hybrid DFT (HSE06) gives TlZnRhI6 (space group P312, no. 149) (fixed TlCdRhI6 cell) a calculated E_gap of 1.95 eV.
hybrid DFT (HSE06) gives MnCo7 (space group Fm-3m, no. 225) a formation energy from the elements of -0.20 eV atom⁻¹.
DFT (r2SCAN) gives InSn (space group P6_3/mmc, no. 194) a density ρ of 6.694 g/cc, an average distance from each atom to its closest neighbor of 3.082 angstrom, a cell length a of 4.533 angstrom, a c of 6.512 angstrom and an average In-site bond length (8 nearest neighbors) of 3.125 angstrom.
PBEsol+DMFT gives Nb2CuCS2 (space group P3m1) a largest long-lived d-shell local moment in the paramagnetic state of 0.090 μ_B, a max. instantaneous d moment of 1.675 μ_B and an effective mass enhancement of 1.066.
DFT (LDA) predicts that Zr2NiSi2 (space group P4/mbm, no. 127) has an electronic density of states near the Fermi level (within about 0.2 eV) of 0.477 states/eV per atom.
DFT-PBEsol predicts that Ag2LiInBr2Cl4 (space group P1, no. 1) (remark: doubtful) has a hole eff. mass (directional harmonic avg.) of 1.404 mₑ.
DFT-PBEsol gives In5NP3As (space group Imm2, no. 44) (under uniaxial strain of -1% in the [100] direction) a wavenumber of the lowest-lying optical phonon at the Brillouin zone centre (negative if imaginary) of 43.05 cm⁻¹.
hybrid DFT (HSE06) predicts that CuSiAsSe (space group R3m, no. 160) has an average volume per atom of 20.8 Å3/atom.
DFT-PBEsol predicts that Pt3Rh (space group Pm-3m, no. 221) (remark: without LO-TO splitting) has an ω_max(Γ) of 211 cm⁻¹.
DFT-PBEsol predicts that Ba2Mg2SeS3 (space group Pmm2, no. 25) (under uniaxial strain of +2% in the [001] direction) (remark: without LO-TO splitting) has an ω_max(Γ) of 348 cm⁻¹.
DFT (r2SCAN) predicts that YAuZnIn (space group F-43m, no. 216) (fixed ScAuZnIn cell) has a bulk resistivity at room temperature of 12.2 uOhm cm.
DFT-PBEsol gives FeGeN2 (space group P6_3/mmc, no. 194) an average volume per atom of 10.0 Å3/atom.
DFT-PBEsol gives KRb2ScCl6 (space group R-3) an ε(0) of 7.3.
PET-MAD-S 1.6+D3(BJ) (machine-learned potential) predicts that Na8Se3S (space group Pm-3m, no. 221) has a Hill-averaged shear modulus GH of 17.06 GPa, a Young's modulus (Voigt–Reuss–Hill average) of 42.21 GPa, a highest zone-center phonon frequency of the computed cell of 246.5 cm⁻¹, an energy of mixing ΔE_mix (reference states: Na2S and Na2Se, both in space group Fm-3m) of 2.597 meV per atom, a Voigt-Reuss-Hill Poisson ratio ν_VRH of 0.237 and a speed of sound (longitudinal, polycrystalline) of 4.390 km/s.
PBEsol+DMFT gives TiTaZrAl5 (space group P4/mmm, no. 123) a largest long-lived d-shell local moment in the paramagnetic state of 0.123 μ_B, a max. instantaneous d moment of 1.641 μ_B and an effective mass enhancement of 1.065.
hybrid DFT (HSE06) predicts that AgCu2Al3 (space group P-3m1, no. 164) has an electronic density of states near the Fermi level (within about 0.2 eV) of 0.302 states/eV per atom.
PET-MAD-S 1.6 (machine-learned potential) predicts that LaLuNb2O8 (space group Cm, no. 8) (biaxial ε∥ = +1%, (001) plane) has a strain energy per atom of 2.028 meV per atom and a mean in-plane stress σ∥ (positive = tensile) of 2.365 GPa.
AFQMC predicts that AuCNS (space group R3m) has an atomization energy per atom of 4.229 eV atom⁻¹.
MS-B86bl gives ZrSn3Se8 (space group R-3m, no. 166) (remark: doubtful: it includes the strain energy of another functional's geometry) a formation energy from the elements of -0.51 eV atom⁻¹.
PBEsol+DMFT gives Nb2MoCo (space group P4/mmm, no. 123) (+3.6% [001] uniaxial strain, lateral dimensions fixed) a largest long-lived d-shell local moment in the paramagnetic state of 0.735 μ_B, a max. instantaneous d moment of 1.744 μ_B and an effective mass enhancement of 1.733.
DFT (r2SCAN) predicts that In3Ga2AlN6 (space group P3m1, no. 156) has a cell length a of 3.344 angstrom, a c of 16.45 angstrom, a density ρ of 6.201 g/cc and an average distance from each atom to its closest neighbor of 2.004 angstrom.
PBEsol+D3(BJ) gives alpha-nitrogen (N) (under an applied pressure of 4.5 GPa) (remark: doubtful: the result may have an error that comes from the set-up or the analysis) a wavenumber of the lowest-lying optical phonon at the Brillouin zone centre (negative if imaginary) of 28.52 cm⁻¹.
PET-OMat-S (machine-learned potential) gives Co2NiMgN (space group P4/mmm, no. 123) a formation energy from the elements of -0.17 eV atom⁻¹.
PET-OMAD-S (machine-learned potential) predicts that RbLaO2 (space group R-3m, no. 166) has a K0 of 89 GPa.
rev-vdW-DF2 predicts that Ti3Ni (space group P4/mmm, no. 123) has an electronic density of states near the Fermi level (within about 0.2 eV) of 1.092 states/eV per atom and an average vF of 2.361 10⁵ m/s.
hybrid DFT (HSE06) predicts that Lu4NO3 (space group Pm-3m, no. 221) has a calculated E_gap of 0.00 eV.
DFT-PBEsol predicts that Sn2GeSi6C (space group Cm, no. 8) has an average volume per atom of 20.6 Å3/atom.
rVV10 predicts that C2SbO3 (space group C2/m) (remark: doubtful: it relaxed to a cell whose proportions differ from the given one's by over 8%) has an electron effective mass m* of 1.24 mₑ.
r2SCAN+SOC gives YIr3B2 (space group P6/mmm) an average volume per atom of 13.4 Å3/atom. In experiments on YIr3B2 (C2/m), the volume is 13.18 Å³/atom (diffraction).
hybrid DFT (HSE06) gives Cu4Ag4Ge (space group I4/mmm) a formation energy from the elements of 0.11 eV atom⁻¹.
DFT-PBEsol predicts that IrCu2 (space group P-3m1, no. 164) has a bulk resistivity at room temperature of 8.9 uOhm cm.
hybrid DFT (HSE06) predicts that TiPd5P (space group P4/mmm, no. 123) has a formation energy from the elements of -0.75 eV atom⁻¹.